{"formula": "potassium lithium telluride KLiTe", "sg": "P4/nmm", "xc": "HSE06 hybrid DFT", "calculated band-gap energy [eV]": 3.28}
{"formula": "Zr3GeO7", "sg": "R3m", "xc": "HSE06 hybrid DFT", "calculated band-gap energy [eV]": 4.03}
{"formula": "silver scandium sulfide AgScS2", "sg": "C2", "xc": "r2SCAN meta-GGA", "calculated band-gap energy [eV]": 1.26}
{"formula": "KAcSn2O6", "sg": "I-42m", "xc": "r2SCAN meta-GGA", "calculated band-gap energy [eV]": 2.16}
{"formula": "GeSb2O6", "sg": "P312", "xc": "HSE06 hybrid DFT", "calculated band-gap energy [eV]": 2.79}
{"formula": "KMnP", "sg": "P4/nmm", "xc": "r2SCAN+rVV10", "calculated band-gap energy [eV]": 1.20}
{"formula": "silver iodide AgI", "sg": "P-6m2", "xc": "HSE06 hybrid DFT", "calculated band-gap energy [eV]": 1.62, "experiment": "AgI (P63mc): band gap = 2.8 eV"}
{"formula": "bismuth magnesium indium oxide BiMg2InO6", "sg": "R3", "xc": "r2SCAN meta-GGA", "calculated band-gap energy [eV]": 1.74}
{"formula": "lithium magnesium selenide Li2MgSe2", "sg": "P-3m1", "xc": "HSE06 hybrid DFT", "calculated band-gap energy [eV]": 3.79}
{"formula": "Ti2NbIn intermetallic", "sg": "P4/mmm", "xc": "r2SCAN+rVV10", "calculated band-gap energy [eV]": 0.00}
{"formula": "MnScCrSe4", "sg": "P2/m", "xc": "HSE06 hybrid DFT", "calculated band-gap energy [eV]": 0.00}
{"formula": "beryllium tungsten nitride Be3WN4", "sg": "Pmn2_1", "xc": "DD-r2SCANH with spin-orbit coupling", "calculated band-gap energy [eV]": 4.52}
{"formula": "potassium platinum hydride K3PtH6", "sg": "R-3m", "xc": "r2SCAN meta-GGA", "calculated band-gap energy [eV]": 0.00}
{"formula": "BN", "sg": "F-43m", "xc": "DD-RSH-CAM", "calculated band-gap energy [eV]": 6.56, "experiment": "band gap = 6.4 eV (zincblende, 300 K)"}
{"formula": "CaUO4", "sg": "R-3m", "xc": "r2SCAN meta-GGA", "calculated band-gap energy [eV]": 2.51}
{"formula": "Au2S", "sg": "Pbcm", "xc": "DD-r2SCANH with spin-orbit coupling", "calculated band-gap energy [eV]": 2.12}
{"formula": "InTiTaO6", "sg": "Pc", "xc": "HSE06 hybrid DFT", "calculated band-gap energy [eV]": 4.88}
{"formula": "ordered K0.5Na0.5Te", "sg": "P6_3/mmc", "xc": "HSE06 hybrid DFT", "calculated band-gap energy [eV]": 1.11}
{"formula": "KSbO2", "sg": "Pbcm", "xc": "evGW0", "calculated band-gap energy [eV]": 4.91}
{"formula": "ZnGaPS", "sg": "Pmn21", "xc": "HSE06 hybrid DFT", "calculated band-gap energy [eV]": 2.76}
{"formula": "BaBr2F", "sg": "C2/m", "xc": "HSE06 hybrid DFT", "calculated band-gap energy [eV]": 3.18}
{"formula": "c-Na3SbS4", "xc": "HSE06 hybrid DFT", "calculated band-gap energy [eV]": 3.17}
{"formula": "calcium gallium telluride CaGa2Te4", "sg": "P-42m", "xc": "HSE06 hybrid DFT", "calculated band-gap energy [eV]": 1.31}
{"formula": "mercury molybdenum oxide Hg2MoO4", "sg": "P2/c", "xc": "r2SCAN+D4", "calculated band-gap energy [eV]": 2.33}
{"formula": "rubidium tin bromide RbSnBr3", "sg": "R3c", "xc": "HSE06 hybrid DFT", "calculated band-gap energy [eV]": 2.73}
{"formula": "antifluorite Rb2O", "sg": "Fm-3m", "xc": "rev-vdW-DF2", "calculated band-gap energy [eV]": 1.30}
{"formula": "LiMgPdSn intermetallic", "sg": "F-43m", "xc": "DFT (PBEsol)", "calculated band-gap energy [eV]": 0.00}
{"formula": "rhombohedral Bi2Se3", "xc": "HSE06 hybrid DFT", "calculated band-gap energy [eV]": 0.82, "experiment": "band gap = 0.3 eV (quintuple-layer structure, ARPES)"}
{"formula": "lanthanum nickel iron oxide La2NiFeO6", "sg": "C2/m", "xc": "HSE06 hybrid DFT", "calculated band-gap energy [eV]": 1.18}
{"formula": "potassium gallium sulfide KGaS2", "sg": "C2/c", "xc": "r2SCAN meta-GGA", "calculated band-gap energy [eV]": 3.71}
{"formula": "1T-TiS2", "xc": "HSE06 hybrid DFT", "calculated band-gap energy [eV]": 0.64, "experiment": "band gap = 0.2 eV (approximate, degenerate semiconductor)"}
{"formula": "barium strontium tin oxide Ba2SrSn2O7", "sg": "I4/mmm", "xc": "HSE06 hybrid DFT", "calculated band-gap energy [eV]": 3.81}